AlNOZn in I4₁md by r²SCANh => V/N 9 Å³ per atom
Na₂OSr in P4/nmm, ISPIN = 1 by DFT (r2SCAN) => V/N 26 Å³ per atom
Fe₃Pd₂ in P4/mmm by DFT (r2SCAN) => V/N 13 Å³ per atom
chalcopyrite InLiTe₂ by hybrid DFT (HSE06) => V/N 33 Å³ per atom
GaGe in R3̄m, ISPIN = 1 by DFT (r2SCAN) => V/N 23 Å³ per atom
CsInTe₃Zr in P2₁/c by DFT (r2SCAN) => V/N 39 Å³ per atom
Ba₂CdO₆Ta in Fm3̄m by r²SCAN+rVV10 => V/N 15 Å³ per atom
AlBO₃ in C2/c by DFT (r2SCAN) => V/N 7 Å³ per atom; vs lab value: AlBO3 (R-3c): volume = 7.91 Å³/atom (diffraction)
Zn3FeSe4 in Pmm2 by DFT (r2SCAN) => V/N 23 Å³ per atom
half-Heusler MgCuSb in F-43m by DFT (PBEsol) => V/N 19 Å³ per atom; vs lab value: volume = 19.55 Å³/atom (diffraction)
F₅Hg₂Te in Cm by r²SCAN+rVV10 => V/N 19 Å³ per atom
B₅ThY in Pnma by DFT (r2SCAN) => V/N 13 Å³ per atom
Ca2CuTeO6 in P21/c by r²SCAN+U => V/N 12 Å³ per atom
BBe₉Co₂ in R3m by DFT (r2SCAN) => V/N 8 Å³ per atom
Zr7MnCo12ZnInSn6 in F-43m by DFT (r2SCAN) => V/N 16 Å³ per atom
CuHoO₃ in Pnma by r²SCAN+U => V/N 11 Å³ per atom
CN₃Ta₄ in P3̄m1 by DFT (PBEsol) => V/N 11 Å³ per atom
BaLaAlTiO6 in F-43m by r²SCAN+U => V/N 12 Å³ per atom
GaLiSb₄ in F222 by r²SCAN+rVV10 => V/N 29 Å³ per atom
AsGeInSi in Pmn2₁ by r²SCAN+rVV10 => V/N 24 Å³ per atom
O₂PrRb in R3̄m by r²SCAN+rVV10 => V/N 19 Å³ per atom
HfP2O7 in P-1 by DFT (r2SCAN) => V/N 14 Å³ per atom
Al₆Co₁₂MnZnZr₆ in R3̄ by DFT (PBEsol) => V/N 14 Å³ per atom
Cl₂Cs₃F₆Li₂Sc in P3̄m1 by DFT (r2SCAN) => V/N 21 Å³ per atom
Al₃Sc in R3̄m by DFT (r2SCAN) => V/N 17 Å³ per atom
Cr₃Fe₂O₁₂ in Pbcn by r²SCAN+U => V/N 12 Å³ per atom
Sr6PbFe4O10Cl6 in P4/mmm by r²SCAN+U => V/N 18 Å³ per atom
HRuTa₂ in Immm by rev-vdW-DF2 => V/N 13 Å³ per atom
Bi₂Se₄Sn in R3̄m by HSE06+D3 => V/N 27 Å³ per atom
CuPo in P3̄m1 by DFT (r2SCAN) => V/N 26 Å³ per atom
Ag₄La₂Te₈ThTl₂ in C2/m by DFT (r2SCAN) => V/N 33 Å³ per atom
Te₃Y in Cmcm by r²SCAN+rVV10 => V/N 30 Å³ per atom